| compound | symmetry | case | method | remark | top zone-centre optical mode [cm^-1] | experimental value |
|---|---|---|---|---|---|---|
| hexagonal GaTe | P63/mmc | +2.4% uniaxial strain along [1-100], other dimensions held | HSE06+D3 | without LO-TO splitting | 284 | GaTe (P63/mmc): highest zone-centre phonon 287.3 cm⁻¹ (film, 9 nm, Raman) |
| tetragonal ordered Na1.5Li0.5Se | P-4m2 | - | DFT-PBEsol | without LO-TO splitting | 291 | - |
| trigonal MoTiWS6 | P3m1 | - | rVV10 | without LO-TO splitting | 431 | - |
| 1T-NbTe2 | P-3m1 | +1.5% uniaxial strain along [11-20] | rVV10 | without LO-TO splitting | 241 | unstrained NbTe2 (monoclinic distorted 1T, C2/m): highest zone-centre phonon 254.1 cm⁻¹ (Raman spectroscopy) |
| rhombohedral AgPt2B | R3m | - | PET-OMat-S (machine-learned potential) | without LO-TO splitting | 493 | - |
| Ir3Zn | P-6m2 | - | DFT-HSE06 | without LO-TO splitting | 235 | - |
| MgSnSbBi | R3m | - | PET-OMat-S (machine-learned potential) | without LO-TO splitting | 246 | - |
| monoclinic K2S2O5 | P2_1/m | -1.5% biaxial strain parallel to (001) | PET-MAD-S 1.6+D3(BJ) (machine-learned potential) | without LO-TO splitting | 1160 | - |
| tetragonal Au4V | I4/mmm | +1.5% biaxial strain parallel to (001) | MACE-MPA-0 (machine-learned potential) | without LO-TO splitting | 198 | - |
| orthorhombic WB2 | Pmmn | - | DFT-r2SCAN | without LO-TO splitting | 787 | - |
| cubic Cu3Nb | Pm-3m | - | HSE12 | without LO-TO splitting | 164 | - |
| Sr2AuP | R-3m | - | MACE-MPA-0 (machine-learned potential) | without LO-TO splitting | 195 | - |